ZnGa2P4H4 (I-4); derived from a search for surface states (r2SCAN) (remark: may differ on a face or cut of like energy; a learned potential puts a cut that couldn't be used 0.05 J/m² lower); bulk bandgap retention at the surface with a semilocal functional: 90 %
TeO2 (C2/c); r2SCAN+rVV10; magnetic moment per atom: 0.00 μ_B/atom
Ta7Se2S (P4/nmm); r2SCAN+rVV10; formation energy: -0.53 eV atom⁻¹
Ti3(AsO4)4 (Fd-3), neutral missing O atom (VO), under oxygen-rich conditions; DFT-HSE06; defect formation enthalpy ΔH_f: 1.66 eV
Ba7SiO4(BO3)3Br (P63mc); r2SCAN+rVV10; ρ: 5.39 g/cc; energy above the convex hull of competing phases: -3 meV per atom; E_coh: 6.25 eV atom⁻¹
Li3SbS4 (I-42m); r2SCAN+rVV10; magnetic moment per atom: 0.00 μ_B/atom
actinium copper antimonide AcCuSb2 (I4/mmm), (101)-oriented surface; DFT-PBEsol; E_surf: 0.82 J/m^2
intermetallic Ni4Pd5 (Immm); DFT-r2SCAN; magnetic moment per atom: 0.59 μ_B/atom
TiMoN2 (P63/mmc), (10-10) surface; DFT-r2SCAN; E_surf: 1.28 J/m^2
wurtzite-derived Zn3WN4; DFT-r2SCAN; formation energy: -0.42 eV atom⁻¹
RhPt2 (I4/mmm), (001) surface; r2SCAN+rVV10; work function: 5.59 eV
erbium sulfide Er2S3 (Pnma); DFT-HSE06 (remark: 4f levels left out); computed minimum direct band gap: 1.38 eV [experiment: Er2S3 (monoclinic, P21/m): band gap 2.58 eV (single crystal)]
magnesium iron oxide Mg7FeO8 (Fm-3m); r2SCAN+U; maximum local magnetic moment: 3.46 μB; saturation magnetization: 0.00 T; energy gain of the FM state over the most stable alternative spin configuration: -2 meV per magnetic atom
ScZr3C3Sb (P63mc); DFT-r2SCAN; V/N: 15.5 Å³ per atom
MnP2 (Pnnm); DFT-r2SCAN; magnetic moment per atom: 0.00 μ_B/atom
Ta6Au3N2 (C2/m); DFT-r2SCAN; V/N: 15.4 Å³ per atom
Cd3ZnO4 (R32); DFT-HSE06; computed minimum direct band gap: 1.71 eV [experiment: Cd3ZnO4 (alloy, Fm-3m): optical gap 2.8 eV]
Ba2NiHfO6 (P-3m1); r2SCAN+U; bulk modulus B_0: 75 GPa
UAl3 (I4/mmm); r2SCAN, from the Fermi surface; ⟨ω_p⟩: 3.32 eV
Cs4La7Th5Ge10Se14 (P3m1); DFT-r2SCAN; magnetic moment per atom: 0.00 μ_B/atom
La2Ac3Ni2Pd2In (P2/m); DFT-r2SCAN; formation energy: -0.51 eV atom⁻¹
Sc2Ge3Br12 (P-3); r2SCAN+rVV10; formation energy: -1.18 eV atom⁻¹
Al2GeSb2SiO12 (Cmm2); r2SCAN+rVV10; splitting between the lowest and next conduction bands at the conduction band minimum: 1.62 eV; minimum VB1–VB2 splitting over states near the VBM: 0.52 eV; lowest hole effective mass in any crystal direction: 1.26 m_0; maximum eigenvalue of the hole effective-mass tensor: 2.19 m_0; magnitude of the exchange splitting of the valence band edge: 0.00 eV; energy separation between the highest and second-highest valence bands at the VBM k-point: 0.76 eV
potassium copper sulfide KCu3S2 (Fd-3m); r2SCAN+rVV10; formation energy: -0.51 eV atom⁻¹
niobium selenide Nb2Se3 (P63/mmc); r2SCAN+rVV10; formation energy: -0.91 eV atom⁻¹
Heusler Co2FeSi, (331)-oriented surface; DFT-r2SCAN; work function: 4.37 eV
intermetallic Au3Sn (P63/mmc); r2SCAN+rVV10; magnetic moment per atom: 0.00 μ_B/atom
Rb4NaTiWO3F9 (Pm); DFT-r2SCAN; ρ: 4.29 g/cc; energy above the convex hull of competing phases: 57 meV per atom; E_coh: 4.81 eV atom⁻¹
InTe (P63/mmc); DFT-HSE06; computed E_g: 1.13 eV [experiment: InTe (P63/mmc): band gap 2.1 eV (film, 1 layer, scanning tunnelling spectroscopy)]
TiTa2Sb(PO4)6 (R3); r2SCANh; computed minimum direct band gap: 2.47 eV; computed energy gap including spin-orbit interaction: 2.46 eV; ρ: 3.87 g/cc; energy above the convex hull of competing phases: 9 meV per atom
MnPd15AsS15 (P1); DFT-r2SCAN; bulk modulus B_0: 117 GPa
SrCa2CuZn2Si3 (Cmcm), (302)-oriented surface; DFT (LDA); E_surf: 1.14 J/m^2